Calculated properties

| Formula | Symmetry | Case | experiment | Functional | Remark | Result |
|---|---|---|---|---|---|---|
| orthorhombic Zn$_{7}$S$_{3}$Se$_{4}$ | Imm2 | - | - | r2SCAN | - | density 4.839 g/cm³; average nearest-neighbor distance 2.380 angstrom; unit-cell edge length a 3.922 angstrom; lattice parameter b 27.50 angstrom; length of lattice vector c 5.533 angstrom; average distance from Se to its 4 nearest neighbors 2.438 angstrom |
| YMn2Al2C | P4/mmm | - | - | PBEsol+DMFT | - | largest paramagnetic-state d-shell local moment at long times 1.015 μB; highest instantaneous on-site magnetic moment of the d electrons 2.142 μB |
| monoclinic Bi$_{2}$Sb$_{4}$Se$_{4}$Te$_{5}$ | Cm | 2D sheet, 2 ML | - | N12 | doubtful | ionization potential 4.53 eV |
| trigonal CaLaAl$_{2}$Si$_{2}$ | P$\bar{3}$m1 | neutral Ca$_{\mathrm{i}}$ center, supercell of 24 atoms | - | PBEsol | - | mean density of states in a window of roughly ±0.4 eV centred on E$_{F}$ 0.418 states/eV per atom |
| monoclinic Hf$_{3}$ZrS$_{4}$Se$_{4}$ | P2/m | Sb$_{\mathrm{Se}}$ center (next to 3 Hf), 1-in-8 replacement | - | r2SCAN+D3(BJ) | - | unit-cell edge length a 6.432 angstrom; lattice parameter b 3.666 angstrom; length of lattice vector c 12.32 angstrom; average distance from the dopant site to its 3 nearest neighbors 2.908 angstrom; ΔV$_{atom}$/V$_{atom}$ 0.585 % |
| hexagonal WAl$_{5}$ | P6$_{3}$22 | - | - | r2SCAN+SOC | - | mean density of states in a window of roughly ±0.4 eV centred on E$_{F}$ 0.183 states/eV per atom |
| MgZn4 | C2/m | Ga substituting for Zn (site 1 of 2), 1 in 24 | - | MACE-MPA-0 (machine-learned potential) | - | substitution energy -0.02 eV |
| cubic NaRaIrH$_{6}$(110) | F$\bar{4}$3m | 11.2-Å-thick slab | - | r2SCAN+rVV10+SOC | - | EA 1.21 eV |
| rhombohedral ordered Ga$_{0.75}$Al$_{0.25}$N(11$\bar{2}$0) | R3m | 6.3-Å-thick slab | Ga0.75Al0.25N (alloy, P63mc): band gap = 3.95 eV (film, 106 nm, 300 K, spectroscopic ellipsometry) | HSE06 | - | theoretical E$_{g}$ 3.00 eV |
| triclinic ordered Hf$_{0.625}$Ti$_{0.375}$C | P1 | neutral Ti$_{\mathrm{Hf}}$ center (site 3 of 5), 48-atom cell, μ$_{i}$ = μ$_{i}$(pure element) | - | MACE-MPA-0 (machine-learned potential) | - | E$_{form}$ 0.46 eV |
| triclinic Ga$_{5}$AlPSb$_{5}$ | P1 | - | - | PBEsol | - | theoretical occupied-unoccupied gap 0.000 eV |
| orthorhombic Cu$_{3}$PSe$_{4}$ | Pmn2$_{1}$ | Hf$_{\mathrm{Cu}}$ center (site 1 of 2), 1-in-12 replacement | - | r2SCAN | - | unit-cell edge length a 7.769 angstrom; lattice parameter b 6.627 angstrom; length of lattice vector c 6.595 angstrom; average distance from the dopant site to its 4 nearest neighbors 2.531 angstrom; ΔV$_{atom}$/V$_{atom}$ 4.014 % |
| La4Ni3O8 | Fmmm | P substituting for O (site 1 of 3), 1 in 16 | - | HSE06 | doubtful: it includes the strain energy of another functional's geometry | substitution energy 2.24 eV |
| hexagonal EuAgP | P6$_{3}$/mmc | neutral N$_{\mathrm{i}}$ center, 24-atom cell, μ$_{i}$ = μ$_{i}$(pure element) | - | SevenNet-0 (machine-learned potential) | - | E$_{form}$ 0.63 eV |
| monoclinic Ge$_{5}$S$_{2}$Se$_{2}$Te(010) | Cm | 5.9-Å-thick slab | - | SG4 | - | ionization potential 4.60 eV |
| monoclinic ordered PbSe$_{0.375}$Te$_{0.625}$ | P2/m | neutral Vac$_{\mathrm{Te}}$ center (site 1 of 3), 32-atom cell, μ$_{i}$ = μ$_{i}$(pure element) | - | rev-vdW-DF2 | doubtful | E$_{form}$ 2.26 eV |